According to WC, Cu3NiSe8Zn2 (Imm2) (remark: doubtful: it includes the strain energy of another functional's geometry) has a formation enthalpy of -0.08 eV/atom.

According to MACE-MPA-0 (machine-learned potential), a neutral Cu_i center in Bi4SbSc5 (Immm) (vs. pure elements, 30 atoms/cell) has an E_f of 0.30 eV.

According to MS0, the (100) surface of In3Ga2Sn2 (C2/m) (5.1 Å film) (remark: doubtful: it includes the strain energy of another functional's geometry) has a surface energy γ of 0.42 J/m2.

According to r2SCAN, a Lu_Y center (site 2 of 2) in GeTe2Y3 (C2/m) (substituted fraction x = 1/18) has a lattice constant a of 7.428 Å, a b lattice parameter of 12.85 Å, a unit cell dimension c of 7.506 Å, a doped-site bond distance d_avg, averaged over the 6 nearest neighbours of 3.026 Å and a lattice volume change on a per-atom basis of -0.320 %.

According to PBEsol, the (110) face of CoRuTaZn (F-43m) (8.5 Å thick layer) has a WF of 4.72 eV.

At the r2SCAN level, Nb5Pd4As4 (I4/m) shows a lattice constant a of 10.55 Å, a unit cell dimension c of 3.778 Å, a volumetric mass density of 9.393 g cm⁻³, an avg. NN distance r_NN of 2.527 Å and a shortest interatomic distance d_min of 2.448 Å. Experimentally, Nb5Pd4As4 (I4/m) has a = 10.446, c = 3.787 Å (diffraction).

At the HSE06 level, the (110) surface of K3ReH6 (Fm-3m) (9.0 Å film) (remark: doubtful) shows an E_vac − E_VBM of 2.16 eV.

At the PBEsol level, the (11-20) face of CGeSi8 (R3m) (7.4 Å thick layer) shows a WF of 4.99 eV.

At the HSE12 level, a (110)-oriented film of Ag2RuSc3 (around 9 Å in thickness, indices relative to the ordered structure's axes, outermost Ag exchanged for Cd) shows a WF of 3.97 eV.

At the vdW-DF-cx level, the (110) surface of BaMg3 (Fm-3m) (16.5 Å film) (remark: doubtful: it includes the strain energy of another functional's geometry) shows a surface energy γ of 0.81 J/m2.

At the MS-B86bl level, the (101) surface of Y3AgZn2 (P4/mmm) (6.7 Å film) (remark: doubtful: it includes the strain energy of another functional's geometry) shows a surface energy γ of 1.34 J/m2.

According to PET-MAD-S 1.6 (machine-learned potential), ordered Ta8Al0.5Ga0.5 (C2/m) has a B_0 of 152 GPa.

According to rVV10, the (110) face of CsCl-type uranium antimonide (10.4 Å thick layer) has a total magnetic moment per atom of 1.52 μB per atom.

According to HSE06, Pb substituting for Ga (site 4 of 4) in Ga6AsSb5 (R3) (1 in 12) (remark: doubtful: it includes the strain energy of another functional's geometry) has a ΔE_sub of 1.53 eV.

At the PBEsol level, Ag2AsSe3 (Imm2) shows a calculated E_g of 0.00 eV.

According to PBEsol, the (110) face of Co4CuTi5 (P4/mmm) (6.2 Å thick layer) has a WF of 4.11 eV.